HSE06+D3 run on Hf1 S2 Se4 Sn2 (space group Cm) finished: theoretical E_g^dir = 1.705 eV
HSE06 run on Cu2 O2 Se2 Sr2 Zn1 (space group I4/mmm) finished: theoretical E_g^dir = 2.126 eV [experiment: band gap = 2.16 eV (powder, diffuse reflectance)]
GW (G0W0@HSE06) run on K2HgSe2 (space group C2/m) finished: theoretical E_g^dir = 3.816 eV
HSE06 run on O4 Sn3 (space group P2_1/c), +0.75% uniaxial strain along [001] finished: theoretical E_g^dir = 2.795 eV
GW (G0W0@r2SCAN) run on Cd1 O3 Pb1 (space group R-3), on the lattice of CdSnO3 finished: theoretical E_g^dir = 1.180 eV
revPBE0 run on C4H9N7 (space group P2_1/m) finished: theoretical E_g^dir = 7.295 eV
TM run on B-Ta2O5 (space group C2/c), +0.5% biaxial strain in the (001) plane finished: theoretical E_g^dir = 3.384 eV [experiment: unstrained Ta2O5 (Amm2): band gap = 4.0 eV (powder, diffuse reflectance)]
HSE06 run on Ba2GeTe3 (space group P-3m1), on the lattice of Ba2SnTe3 finished: theoretical E_g^dir = 1.850 eV, G_VRH = 18.29 GPa, VRH Young's modulus = 44.92 GPa, C11 = 49.15 GPa, C12 = 12.08 GPa, C13 = 19.44 GPa
AM05 run on Ba2 O9 Sr1 Ti1 Zr2 (space group P-3m1), on the lattice of Ba2SrZr2PbO9 finished: theoretical E_g^dir = 2.533 eV
DD-RSH-CAM run on Cl3 Co1 (space group P-31m) finished: theoretical E_g^dir = 4.422 eV, median optical transition energy E_med = 8.511 eV
LDA run on Pb3MgS4 (space group Cmmm) finished: theoretical E_g^dir = 0.249 eV
LDA run on Au1 Cs3 Ge4 (space group Pmmn) finished: theoretical E_g^dir = 1.035 eV
HSE06 run on Cd1 O4 Rb2 Ti1 (space group I-4), on the lattice of K2CdTiO4 (remark: doubtful: it relaxed to a cell whose proportions differ from the given one's by over 8%) finished: theoretical E_g^dir = 4.949 eV, G_VRH = 10.86 GPa, VRH Young's modulus = 30.69 GPa, C11 = 117.3 GPa, C12 = 60.78 GPa, C13 = 64.75 GPa
HSE06 run on Nb1 O6 Pb2 Y1 (space group C2/m) finished: theoretical E_g^dir = 3.302 eV, median optical transition energy E_med = 7.454 eV
rVV10 run on fcc Ar (space group Fm-3m), at 3 GPa finished: theoretical E_g^dir = 8.775 eV [experiment: Ar (solid, Fm-3m) at ambient pressure: band gap = 14.16 eV]
M06-SX run on Sn1 Te1 (space group P2_1/m) finished: theoretical E_g^dir = 1.074 eV [experiment: Sn1 Te1 (Fm-3m): band gap = 0.18 eV]